Simulation summary

crystal & space group & system & method & remark & result & observed \\
\hline
CaGeTe$_2$ & R-3m, no. 166 & under an applied pressure of 3 GPa & r2SCAN0 & - & computed electronic band gap 2.69 eV & - \\
AuB & I4/mmm, no. 139 & - & hybrid DFT (HSE06) & - & frequency of the lowest Γ-point optical mode (negative values denote imaginary frequencies) 84.33 cm⁻¹ & - \\
Sr2TiAlO6 & Fm-3m & - & DFT (PBEsol) & - & density of states N(E) averaged over approximately E$_F$ ± 0.2 eV 0.440 states/eV per atom; Voigt–Reuss–Hill shear modulus 104.8 GPa; Hill-averaged Young's modulus 261.7 GPa; elastic tensor component C$_{11}$ 308.7 GPa; elastic tensor component C$_{12}$ 105.8 GPa; elastic tensor component C$_{44}$ 107.1 GPa & - \\
LaYPd$_2$ & Fm-3m, no. 225 & - & DFT (PBEsol) & - & E$_f$ -0.75 eV per atom & - \\
Zn$_6$SeTe$_5$ & Pmm2, no. 25 & - & DFT (PBEsol) & - & frequency of the lowest Γ-point optical mode (negative values denote imaginary frequencies) 37.80 cm⁻¹ & - \\
Rb2Na2HfTe4 & C222 & - & DFT (PBEsol) & - & volume per atom 41.0 Å3/atom & - \\
Al2GaSb3 & R3 & - & hybrid DFT (HSE06) & - & cell parameter a 7.523 Å; unit-cell edge length c 21.46 Å; D$_{calc}$ 4.633 g/cm³; mean NN distance 2.663 Å; mean separation ⟨d⟩ between antimony and its 4 closest neighbors 2.667 Å & - \\
Sc$_2$Ge$_2$Se$_7$ & C2/m, no. 12 & - & MACE-MPA-0 (machine-learned potential) & - & E$_f$ -0.70 eV per atom & - \\
In2Ga4AlP7 & Imm2 & -2% uniaxial strain along [100] & DFT (PBEsol) & doubtful & static relative permittivity 12.8 & - \\
Ca$_2$GeO$_4$ & Ama2, no. 40 & - & DFT (r2SCAN) & - & volume per atom 13.3 Å3/atom & Ca2GeO4 (Pnma): volume 14.46 Å³/atom (295 K, diffraction) \\
PbCdSn2Se4 & P2/m & +1.6% biaxial strain in the (001) plane & PET-OMAD-S (machine-learned potential) & - & volume per atom 26.1 Å3/atom & - \\
Rb$_2$CaMgAs$_2$ & P-4m2, no. 115 & - & hybrid DFT (HSE06) & - & computed E$_g$^dir 1.884 eV & - \\
LaHgHfSb3 & P21/m & - & DFT (PBEsol) & without LO-TO splitting & ω$_{max}$(Γ) 162 cm⁻¹ & - \\
GaAl3P3Sb & R3m & - & DD-RSH-CAM & - & computed electronic band gap 1.24 eV & - \\
TiNbC$_2$ & Pmm2, no. 25 & using the WNbC$_2$ cell parameters & hybrid DFT (HSE06) & - & frequency of the lowest Γ-point optical mode (negative values denote imaginary frequencies) -89.05 cm⁻¹ & - \\
Cd2Sn2AsP2Sb & C2 & - & B3LYP+SOC & - & volume per atom 29.7 Å3/atom & - \\